Simulation summary

AlAgCs2Cl6 [Fm-3m] by optB88-vdW (remark: without LO-TO splitting) → highest optical phonon frequency at Γ 303 cm^-1
CuNi [P-6m2] by PBE (remark: doubtful: it includes the strain energy of another functional's geometry) → formation enthalpy 0.05 eV per atom
BiNaTe2 [R3m] by PET-OMat-S (machine-learned potential) (remark: doubtful: it relaxed to a cell whose proportions differ from the given one's by over 8%) → atomic volume 43.8 A^3/atom
SiO2 [C2], +0.75% biaxial strain parallel to (001) by PBE → longest Si–neighbour distance in the first coordination sphere 1.654 Å, out-of-plane strain normal to (001) -0.587 %
SnSi3CGe3 [Cm], (001) plane strained biaxially by +3%, remaining dimensions unchanged by B3PW91 → theoretical electronic band gap 0.93 eV
GaN [P-6m2] by GFN1-xTB (tight binding) → ΔE relative to the WZ phase 587.3 meV atom⁻¹
L10 PtFe, -1% biaxial strain parallel to (001) by r2SCAN → DOS near EF (about ±0.2 eV) 0.591 states/eV per atom, mean magnitude of the group velocity on the Fermi surface 5.668 10⁵ m/s, spin polarization around the Fermi energy -52.82 %, largest on-site spin moment 3.218 μB, strain-induced change in total energy 2.415 meV atom⁻¹, average of the two in-plane principal stresses (tension taken as positive) -2.867 GPa; vs experiment: PtFe (P4/mmm): ordered moment 2.8 μB (for Fe, by neutron diffraction, on a bulk sample)
MoVS3Te [P3m1] by PBE+D3(BJ) → formation enthalpy -0.79 eV per atom
Zr2CN [P4/mmm], P4/mmm site ordering, fraction of unlike pairs = 22% by PET-OMAD-S (machine-learned potential) → formation enthalpy -1.48 eV per atom
MnCoSr2O5 [P4/mmm] by MACE-MPA-0 (machine-learned potential) → lowest Γ-point phonon frequency excluding acoustic modes (imaginary reported as negative) -92.44 cm^-1
ilmenite-type NbNaO3 [R-3] by MACE-MPA-0 (machine-learned potential) → atomic volume 13.5 A^3/atom; vs experiment: volume 12.83 Å³/atom (diffraction)
MoZrHfN3 [P-3m1] by PBEsol → D_calc 10.28 g/cm^3, mean NN distance 2.204 Å, unit cell dimension a 3.172 Å, lattice parameter c 15.12 Å, mean Mo-site bond distance (CN = 6) 2.201 Å